Computed values

Q: What does hybrid DFT (HSE06) give for BaMn$_{2}$VO$_{4}$(AsO$_{4}$) [R3]?
A: The maximum phonon frequency ω$_{max}$ at Γ (HSE06, no NAC) is 968 cm^-1, the maximum IR mode intensity calculated with HSE06 is 3555 km/mol per formula unit, the ΣI_IR/V (all modes, HSE06) is 47.63 km/mol per Å³, the strongest IR line intensity normalized to the sum of all IR intensities, calculated with HSE06 is 42 % and the strongest IR-active phonon frequency from the HSE06 hybrid functional is 741 cm^-1.

Task: estimate the hybrid DFT (HSE06) result for Rb2CuVO4 [Pmn21].
Answer: maximum phonon frequency ω$_{max}$ at Γ (HSE06, no NAC) 921 cm^-1, maximum IR mode intensity calculated with HSE06 924 km/mol per formula unit, ΣI_IR/V (all modes, HSE06) 18.78 km/mol per Å³, strongest IR line intensity normalized to the sum of all IR intensities, calculated with HSE06 26 % and strongest IR-active phonon frequency from the HSE06 hybrid functional 870 cm^-1

Task: estimate the hybrid DFT (HSE06) result for B3 aluminum arsenide.
Answer: maximum phonon frequency ω$_{max}$ at Γ (HSE06, no NAC) 361 cm^-1, maximum IR mode intensity calculated with HSE06 694 km/mol per formula unit, ΣI_IR/V (all modes, HSE06) 15.12 km/mol per Å³, strongest IR line intensity normalized to the sum of all IR intensities, calculated with HSE06 100 % and strongest IR-active phonon frequency from the HSE06 hybrid functional 361 cm^-1
In experiments on it, the highest zone-centre phonon is 363 cm⁻¹ (zinc blende, Raman).

Q: What does HSE06+D3 give for nickel(II) hydroxide (Ni(OH)$_{2}$) [P$\bar{3}$m1]?
A: The maximum phonon frequency ω$_{max}$ at Γ (HSE06, no NAC) is 3854 cm^-1, the strongest IR line intensity normalized to the sum of all IR intensities, calculated with HSE06 is 55 %, the maximum IR mode intensity calculated with HSE06 is 1040 km/mol per formula unit, the ΣI_IR/V (all modes, HSE06) is 50.46 km/mol per Å³ and the strongest IR-active phonon frequency from the HSE06 hybrid functional is 534 cm^-1.
In experiments on Ni(OH)2 (P-3m1), the highest zone-centre phonon is 3636 cm⁻¹ (beta, brucite type, powder, 300 K, FTIR transmission).

Q: What does hybrid DFT (HSE06) give for K$_{5}$Ni$_{2}$O$_{4}$F [P4/ncc]?
A: The maximum phonon frequency ω$_{max}$ at Γ (HSE06, no NAC) is 898 cm^-1, the HSE06-calculated scattering efficiency S of the strongest Raman band above 50 cm⁻¹ is 56.6 10⁻⁹ per cm and steradian, the total Raman dS/dΩ (HSE06, non-LO modes with ω > 50 cm⁻¹) is 213.2 10⁻⁹ per cm and steradian, the HSE06 area fraction of the strongest peak in the Raman spectrum is 27 % and the ω of the strongest Raman mode in HSE06 is 745 cm^-1.

Task: estimate the HSE06+D3 result for lead(II) sulfide (PbS) [Pnma].
Answer: maximum phonon frequency ω$_{max}$ at Γ (HSE06, no NAC) 276 cm^-1, strongest IR line intensity normalized to the sum of all IR intensities, calculated with HSE06 42 %, maximum IR mode intensity calculated with HSE06 689 km/mol per formula unit and ΣI_IR/V (all modes, HSE06) 33.11 km/mol per Å³
As measured, PbS (Fm-3m) has a highest zone-centre phonon of 65.04 cm⁻¹ (300 K, zone-centre TO phonon).

Q: What does hybrid DFT (HSE06) give for K2FeGeO4 [C2221]?
A: The maximum phonon frequency ω$_{max}$ at Γ (HSE06, no NAC) is 801 cm^-1, the maximum IR mode intensity calculated with HSE06 is 660 km/mol per formula unit, the ΣI_IR/V (all modes, HSE06) is 31.51 km/mol per Å³, the strongest IR line intensity normalized to the sum of all IR intensities, calculated with HSE06 is 16 % and the strongest IR-active phonon frequency from the HSE06 hybrid functional is 707 cm^-1.

Q: What does HSE06+D3 give for antimony nitride (SbN) [P6$_{3}$mc] (remark: relaxed again to a c axis 9% shorter than its try's)?
A: The maximum phonon frequency ω$_{max}$ at Γ (HSE06, no NAC) is 547 cm^-1.

Q: What does hybrid DFT (HSE06) give for Ba4Zr(PO4)4 [R-3m]?
A: The maximum phonon frequency ω$_{max}$ at Γ (HSE06, no NAC) is 1188 cm^-1, the maximum IR mode intensity calculated with HSE06 is 7282 km/mol per formula unit, the ΣI_IR/V (all modes, HSE06) is 56.75 km/mol per Å³, the strongest IR line intensity normalized to the sum of all IR intensities, calculated with HSE06 is 35 % and the strongest IR-active phonon frequency from the HSE06 hybrid functional is 939 cm^-1.

Task: estimate the hybrid DFT (HSE06) result for NaSnF3 [Pnma].
Answer: maximum phonon frequency ω$_{max}$ at Γ (HSE06, no NAC) 455 cm^-1

Task: estimate the hybrid DFT (HSE06) result for Mg3NiO4 [I4/mmm].
Answer: maximum phonon frequency ω$_{max}$ at Γ (HSE06, no NAC) 542 cm^-1, maximum IR mode intensity calculated with HSE06 3121 km/mol per formula unit, ΣI_IR/V (all modes, HSE06) 63.96 km/mol per Å³, strongest IR line intensity normalized to the sum of all IR intensities, calculated with HSE06 66 % and strongest IR-active phonon frequency from the HSE06 hybrid functional 400 cm^-1

Task: estimate the hybrid DFT (HSE06) result for Zn$_{2}$Ni$_{3}$O$_{8}$ [C2/m].
Answer: maximum phonon frequency ω$_{max}$ at Γ (HSE06, no NAC) 727 cm^-1, maximum IR mode intensity calculated with HSE06 1895 km/mol per formula unit, ΣI_IR/V (all modes, HSE06) 61.89 km/mol per Å³ and strongest IR line intensity normalized to the sum of all IR intensities, calculated with HSE06 24 %

Q: What does hybrid DFT (HSE06) give for NaPtRhO4 [Imma]?
A: The maximum phonon frequency ω$_{max}$ at Γ (HSE06, no NAC) is 637 cm^-1, the maximum IR mode intensity calculated with HSE06 is 1186 km/mol per formula unit, the ΣI_IR/V (all modes, HSE06) is 40.67 km/mol per Å³, the strongest IR line intensity normalized to the sum of all IR intensities, calculated with HSE06 is 34 % and the strongest IR-active phonon frequency from the HSE06 hybrid functional is 554 cm^-1.

Task: estimate the HSE06+D3 result for InSbSeS$_{2}$ [Pnma].
Answer: maximum phonon frequency ω$_{max}$ at Γ (HSE06, no NAC) 337 cm^-1, HSE06-calculated scattering efficiency S of the strongest Raman band above 50 cm⁻¹ 10019.1 10⁻⁹ per cm and steradian, HSE06 area fraction of the strongest peak in the Raman spectrum 29 %, total Raman dS/dΩ (HSE06, non-LO modes with ω > 50 cm⁻¹) 34304.0 10⁻⁹ per cm and steradian and ω of the strongest Raman mode in HSE06 292 cm^-1

Q: What does HSE06+D3 give for carbon diselenide (CSe$_{2}$) [Cmce]?
A: The maximum phonon frequency ω$_{max}$ at Γ (HSE06, no NAC) is 1325 cm^-1, the HSE06-calculated scattering efficiency S of the strongest Raman band above 50 cm⁻¹ is 9107.9 10⁻⁹ per cm and steradian, the HSE06 area fraction of the strongest peak in the Raman spectrum is 65 %, the total Raman dS/dΩ (HSE06, non-LO modes with ω > 50 cm⁻¹) is 13961.6 10⁻⁹ per cm and steradian and the ω of the strongest Raman mode in HSE06 is 53 cm^-1.

Task: estimate the hybrid DFT (HSE06) result for CuGaSi$_{2}$As$_{4}$ [I$\bar{4}$2m].
Answer: maximum phonon frequency ω$_{max}$ at Γ (HSE06, no NAC) 439 cm^-1, maximum IR mode intensity calculated with HSE06 588 km/mol per formula unit, ΣI_IR/V (all modes, HSE06) 7.44 km/mol per Å³, strongest IR line intensity normalized to the sum of all IR intensities, calculated with HSE06 47 % and strongest IR-active phonon frequency from the HSE06 hybrid functional 372 cm^-1

Q: What does hybrid DFT (HSE06) give for Sr$_{2}$AgInAsPH$_{2}$ [R3m]?
A: The maximum phonon frequency ω$_{max}$ at Γ (HSE06, no NAC) is 924 cm^-1, the maximum IR mode intensity calculated with HSE06 is 4281 km/mol per formula unit, the ΣI_IR/V (all modes, HSE06) is 67.91 km/mol per Å³ and the strongest IR line intensity normalized to the sum of all IR intensities, calculated with HSE06 is 36 %.

Q: What does HSE06+D3 give for zinc dichloride (ZnCl$_{2}$) [P4$_{2}$/nmc]?
A: The maximum phonon frequency ω$_{max}$ at Γ (HSE06, no NAC) is 320 cm^-1, the HSE06-calculated scattering efficiency S of the strongest Raman band above 50 cm⁻¹ is 164.7 10⁻⁹ per cm and steradian, the HSE06 area fraction of the strongest peak in the Raman spectrum is 58 % and the total Raman dS/dΩ (HSE06, non-LO modes with ω > 50 cm⁻¹) is 285.3 10⁻⁹ per cm and steradian.

Q: What does HSE06+D3 give for tungsten disulphide (WS$_{2}$) [P6$_{3}$/mmc]?
A: The maximum phonon frequency ω$_{max}$ at Γ (HSE06, no NAC) is 471 cm^-1, the HSE06-calculated scattering efficiency S of the strongest Raman band above 50 cm⁻¹ is 2475.7 10⁻⁹ per cm and steradian, the HSE06 area fraction of the strongest peak in the Raman spectrum is 53 % and the total Raman dS/dΩ (HSE06, non-LO modes with ω > 50 cm⁻¹) is 4671.5 10⁻⁹ per cm and steradian.
When it is measured, the highest zone-centre phonon is 438 cm⁻¹ (at 300 K, by infrared reflectance, on a pressed pellet).

Task: estimate the hybrid DFT (HSE06) result for delafossite LaCuO$_{2}$.
Answer: maximum phonon frequency ω$_{max}$ at Γ (HSE06, no NAC) 643 cm^-1, maximum IR mode intensity calculated with HSE06 1276 km/mol per formula unit, ΣI_IR/V (all modes, HSE06) 29.83 km/mol per Å³, strongest IR line intensity normalized to the sum of all IR intensities, calculated with HSE06 59 % and strongest IR-active phonon frequency from the HSE06 hybrid functional 279 cm^-1
Experimentally, it has a highest zone-centre phonon of 652 cm⁻¹ (3-layer polytype, powder, Raman).

Q: What does hybrid DFT (HSE06) give for Ni$_{6}$TiO$_{8}$ [Fm$\bar{3}$m]?
A: The maximum phonon frequency ω$_{max}$ at Γ (HSE06, no NAC) is 652 cm^-1, the maximum IR mode intensity calculated with HSE06 is 6840 km/mol per formula unit, the ΣI_IR/V (all modes, HSE06) is 71.21 km/mol per Å³, the strongest IR line intensity normalized to the sum of all IR intensities, calculated with HSE06 is 66 % and the strongest IR-active phonon frequency from the HSE06 hybrid functional is 386 cm^-1.

Q: What does HSE06+D3 give for GeOF$_{2}$ [Pna2$_{1}$] (remark: relaxed again to an a axis 9% shorter than its try's)?
A: The maximum phonon frequency ω$_{max}$ at Γ (HSE06, no NAC) is 1003 cm^-1, the strongest IR line intensity normalized to the sum of all IR intensities, calculated with HSE06 is 34 %, the maximum IR mode intensity calculated with HSE06 is 409 km/mol per formula unit, the ΣI_IR/V (all modes, HSE06) is 19.83 km/mol per Å³ and the strongest IR-active phonon frequency from the HSE06 hybrid functional is 916 cm^-1.

Task: estimate the hybrid DFT (HSE06) result for Ag3TaS4 [I-42m].
Answer: maximum phonon frequency ω$_{max}$ at Γ (HSE06, no NAC) 432 cm^-1, maximum IR mode intensity calculated with HSE06 1388 km/mol per formula unit, ΣI_IR/V (all modes, HSE06) 12.23 km/mol per Å³, strongest IR line intensity normalized to the sum of all IR intensities, calculated with HSE06 59 % and strongest IR-active phonon frequency from the HSE06 hybrid functional 384 cm^-1

Q: What does hybrid DFT (HSE06) give for Ca2HfO4 [Pbam]?
A: The maximum phonon frequency ω$_{max}$ at Γ (HSE06, no NAC) is 670 cm^-1, the maximum IR mode intensity calculated with HSE06 is 1833 km/mol per formula unit, the ΣI_IR/V (all modes, HSE06) is 60.08 km/mol per Å³, the strongest IR line intensity normalized to the sum of all IR intensities, calculated with HSE06 is 33 % and the strongest IR-active phonon frequency from the HSE06 hybrid functional is 291 cm^-1.